Calculated properties

Hf₂ZrCN₂ in No. 44, neutral vacant Zr site (Va_Zr), under -1% of biaxial strain in the (001) plane (on the ordered crystal's own axes), 30-atom cell
functional: LDA
average displacement of first-nearest-neighbor atoms away from the defect site: 0.082 Å
maximum host-atom displacement: 0.096 Å

Sc₃CoC₄(100) surface in No. 71, 3.4 Å film
functional: PBEsol
mean density of states in a window of roughly ±0.2 eV centred on E_F: 0.846 states/eV per atom

ordered In₀.₈Al₀.₂P in No. 8, neutral vacant In site (Va_In) (site 1 of 4), 30-atom cell
functional: HSE06
remark: doubtful: the moment doesn't fit the electron count, so bands are partly filled on this k-mesh
calculated largest energy gap near the Fermi level: 1.132 eV
calculated occupied-unoccupied gap: 0.000 eV
net magnetic moment of the simulation cell (spin only): 2 μ_B
maximum spin magnetic moment on a single atom: 0.319 μ_B
observed: In0.8Al0.2P (P63mc): band gap 1.8 eV (nanostructure, 300 K, broad cathodoluminescence peak assigned to the shell)

ordered W₀.₅Mo₀.₅O₂ in No. 8
functional: PBE
hole eff. mass (directional harmonic avg.): 0.486 mₑ

cubic BAs(110) surface, 10.1 Å film
functional: PBEsol
calculated direct gap E_g,dir: 1.523 eV
observed: bulk BAs (F-43m): smallest direct gap 4.12 eV (298 K, ellipsometry)

Hf₂NiCu(010) surface in No. 38, 9.7 Å film
functional: WC
remark: doubtful: it includes the strain energy of another functional's geometry
surface energy σ: 2.05 J m⁻²

W3Mo2Si10 in C2/m, Al substituting for Si (site 3 of 5), 5% Al
functional: PBE
remark: doubtful
mean density of states in a window of roughly ±0.4 eV centred on E_F: 0.152 states/eV per atom

Sn₂ZrPtS₄Se₄, freestanding sheet
functional: PBEsol
ionisation energy: 5.88 eV

TiTaO4 in I41md, (110) surface, 7.1 Å film
functional: r2SCAN
maximum spin magnetic moment on a single atom: 0.219 μ_B

CsCNS(100) surface in No. 62, 4.0 Å film
functional: PBE
surface energy σ: 0.10 J m⁻²

In₃Se₂S in No. 8, freestanding sheet, 2 layers
functional: PET-OMat-S+D3(BJ) (machine-learned potential)
cleavage energy: 0.32 J m⁻²

ordered AlSe₀.₅S₀.₅ in No. 187
functional: HSE06@PBE
calculated largest energy gap near the Fermi level: 1.987 eV
calculated occupied-unoccupied gap: 1.987 eV